NiAl2 (space group P-3m1) by r2SCAN meta-GGA → formation energy per atom -0.3 eV per atom
InPb<sub>2</sub>VO<sub>6</sub> (space group #38) by PET-MAD-S 1.6 (machine-learned potential) → mean atomic volume 14 Å³/atom
BSb (space group #187) by HSE06@PBE (remark: doubtful: the step to a band edge, which was taken from another method's bands, may not hold here) → calculated minimum direct energy gap 0.462 eV
MnSb (space group #194), at 7.5 gigapascals by DFT-LDA → mean atomic volume 17 Å³/atom
Ta<sub>6</sub>AuAg (space group #200) by EAM (force field) (remark: without LO-TO splitting) → maximum zone-center phonon frequency (no LO-TO splitting) 198 1/cm
TiNbRu4Al2 (space group P4/mmm), -1% biaxial strain in the (001) plane by r2SCAN meta-GGA → unit-cell parameter a 4.273 Å, lattice constant c 6.158 Å, ρ 8.846 g/cc, mean distance to the closest neighbouring atom 2.629 Å, minimum first-shell coordination distance d<sub>min</sub> of Al 2.625 Å, largest Al–ligand distance in the first coordination shell 2.642 Å
Hf6Co16Ge7 (space group Fm-3m) by DFT (PBE) → formation energy per atom -0.5 eV per atom
γ-TiCu, (100) in-plane biaxial strain of +1%, no out-of-plane cell relaxation by DFT (PBE) (remark: doubtful: it includes the strain energy of another functional's geometry) → total energy per atom referenced to zero strain -7.568 meV per atom
NbMo<sub>3</sub>Se<sub>2</sub>Te<sub>6</sub> (space group #44) by rVV10 → formation energy per atom -0.3 eV per atom
Ta<sub>3</sub>Co<sub>5</sub>Si<sub>2</sub> (space group #127) by DFT (PBE) → magnetic moment 0.1 μB/atom
L10 NiFe, +3% axial strain in the [001] direction by r2SCAN meta-GGA → magnetic moment 1.7 μB/atom; vs measured: unstrained Fe0.5Ni0.5 (alloy, Fm-3m): saturation moment per atom = 1.65 μB (magnetisation)
TaTeSe, sheet, +2.4% uniaxial strain in its plane, at right angles to a shortest lattice vector by DFT-LDA → vacuum work function 5.4 eV
Hf2ZrGe2O10 (space group R3m) by r2SCAN meta-GGA → calculated electronic band gap 2.5 eV
ordered W<sub>0.25</sub>Mo<sub>0.75</sub>Te<sub>2</sub> (space group #187) by rVV10 → incompressibility 40 GPa
CaMgAsI (space group Pmm2) by DFT (PBE) → formation energy per atom -0.9 eV per atom
Cd<sub>3</sub>Zn<sub>3</sub>S<sub>5</sub>Se (space group #156) by DFT (PBEsol) → effective mass of electrons 0.13 m_e
Li<sub>2</sub>FCl (space group #123) by DFT-LDA → formation energy per atom -2.4 eV per atom
ordered HgS<sub>0.5</sub>Se<sub>0.5</sub> (space group #156) by PBE0 (remark: doubtful: the run may have ended in a false, metastable or unconverged electronic or spin state) → calculated minimum direct energy gap 0.558 eV
PdCoNi<sub>6</sub> (space group #166) by PET-OMat-S (machine-learned potential) → formation energy per atom 0.1 eV per atom
AsBrHg2 (space group P3m1), at the lattice parameters of Hg2AsCl by PBE+D3(BJ) → DOS within ~0.2 eV of E<sub>F</sub> 0.141 states/eV per atom
3R-MoS<sub>2</sub>, (0001) biaxial strain, ε = +0.75% by DFT-LDA → total energy per atom referenced to zero strain 1.532 meV per atom, average in-plane stress (tensile positive) 2.170 GPa
ordered PbZr<sub>0.5</sub>Ti<sub>0.5</sub>O<sub>3</sub> (space group #99) by DFT (PBEsol) → structural energy difference relative to the Pmm2 form -9.42 meV per atom
Cs<sub>6</sub>CoZnCl<sub>10</sub> (space group #121), -0.8% axial strain in the [110] direction by revPBE → calculated electronic band gap 1.2 eV
Cd<sub>3</sub>SeTe<sub>2</sub> (space group #44), (010) biaxial strain, ε = -0.75% by DFT-LDA → calculated electronic band gap 0.2 eV